First-principles data

| formula | space group | case | method | remark | result | experiment |
|---|---|---|---|---|---|---|
| Al₃PAs₂ | I-4m2 | - | GFN1-xTB (tight binding) | - | lowest optical phonon at the zone centre (negative if imaginary) 62.27 cm⁻¹ | - |
| SnV₃O₇ | P2₁/m | - | PBE+U | - | volume 12 Å³/atom | - |
| lanthanum manganite | R-3c | magnetic moments reversed on every other (0001) plane | GGA-PBEsol | - | volume 12 Å³/atom | LaMnO3 (R-3c): volume 11.80 Å³/atom (diffraction) |
| o-hafnium dioxide | Pca2₁ | - | MACE-MPA-0 (machine-learned potential) | - | shear modulus (Hill average) 104.6 GPa; Young's modulus (Hill average) 268.7 GPa; energy relative to the P42/nmc structure -22.08 meV/atom; Poisson's ratio (Hill average) 0.284; longitudinal speed of sound in a polycrystal 5.787 km/s; transverse speed of sound in a polycrystal 3.178 km/s | HfO2 (P21/c): shear modulus 109.2 GPa (powder, sonic resonance at room temperature), Young's modulus 283.6 GPa (powder, sonic resonance at room temperature); HfO2 (phase not stated): Poisson's ratio 0.2 |
| B2 MgAg | Pm-3m | - | LAK | - | density of states within about 0.2 eV of the Fermi level 0.273 states/eV per atom; mean Fermi velocity 13.55 10⁵ m/s | - |
| MnFeAs | P4/nmm | +3% axial strain in the [110] direction | PET-OMat-S (machine-learned potential) | - | energy relative to the unstrained cell 5.735 meV/atom; uniaxial stress, positive in tension 4.330 GPa | - |
| Mn₃Ta₄O₁₃ | Cm | - | r²SCAN | - | largest spin moment on one atom 4.490 μB | - |
| CrFePtNi | P4mm | - | LAK | doubtful: it includes the strain energy of another functional's geometry | formation energy 0.0 eV/atom | - |
| Ca₂SrP₂O₈ | R-3m | - | r²SCAN | - | calculated band gap 6.1 eV | - |
| MgZn₂O₃ | Cm | - | GGA-PBEsol | - | formation energy -1.9 eV/atom | - |
| MnFePtNi | P3m1 | - | MACE-MPA-0 (machine-learned potential) | - | shear modulus (Hill average) 64.41 GPa; Young's modulus (Hill average) 168.3 GPa; elastic constant C11 239.2 GPa; elastic constant C12 107.1 GPa; elastic constant C13 78.93 GPa; elastic constant C33 296.4 GPa | - |
| Fe₉Ga₂Ge | I4/mmm | - | PET-OMat-S (machine-learned potential) | - | bulk modulus 113 GPa | - |
| zinc(II) sulfide | P6₃/mmc | - | r²SCAN | - | energy relative to the P63mc (form 1) structure 339.5 meV/atom | - |
| ordered Ga₀.₅Al₀.₅N | P3m1 | - | GGA-PBE | - | calculated smallest direct gap 2.696 eV | - |
| ordered Ge₀.₈₇₅Si₀.₁₂₅ | P3m1 | - | PET-OMAD-S (machine-learned potential) | - | lowest optical phonon at the zone centre (negative if imaginary) 50.14 cm⁻¹ | - |
| RuNiSi2 | P21 | - | r²SCAN | - | lattice constant a 4.563 Å; lattice constant b 4.613 Å; lattice constant c 4.568 Å; density 7.460 g/cm³; mean distance to the nearest neighbour 2.364 Å; β of the conventional cell 90.07 ° | - |
| thallium bismuth selenide | R-3m | cell parameters taken from TlBiS₂ | GGA-PBEsol | - | mean distance to the nearest neighbour 2.934 Å; mean distance from the Se site to its 6 nearest neighbours 2.974 Å | - |
| Co₇Pd₃ | P3m1 | +0.5% axial strain in the [1-100] direction | GGA-PBE | - | density of states within about 0.2 eV of the Fermi level 0.943 states/eV per atom; spin polarisation near the Fermi level -67.66 %; largest spin moment on one atom 1.901 μB; energy relative to the unstrained cell 0.193 meV/atom; uniaxial stress, positive in tension 1.091 GPa | - |
| Li₇BiO₆ | R3 | cell parameters taken from Li₇NbO₆ | PBE0@PBE | - | calculated band gap 4.9 eV | - |
| phosphorus trichloride | R-3 | under an applied pressure of 1 GPa | r2SCAN+D3(BJ) | doubtful | electron effective mass 1.64 m_e | - |
| ordered Sn₀.₁Si₀.₄Ge₀.₅ | Cm | (010) biaxial strain, ε = +1.2% | GGA-PBE | - | lattice constant a 13.57 Å; lattice constant b 4.028 Å; lattice constant c 10.03 Å; density 4.134 g/cm³; mean distance to the nearest neighbour 2.465 Å; shortest distance from Ge to its first shell of neighbours 2.436 Å | - |
| Sr2ZrNbO6 | P4/mmm | - | SevenNet-0 (machine-learned potential) | - | volume 14 Å³/atom | - |
| Sn2ZnO3 | - | sheet, +2% biaxial strain in its plane | PET-OMAD-S (machine-learned potential) | - | lowest optical phonon at the zone centre (negative if imaginary) 37.06 cm⁻¹ | - |
| Al₆P₄SbAs | Cm | - | GGA-PBEsol | - | volume 22 Å³/atom | - |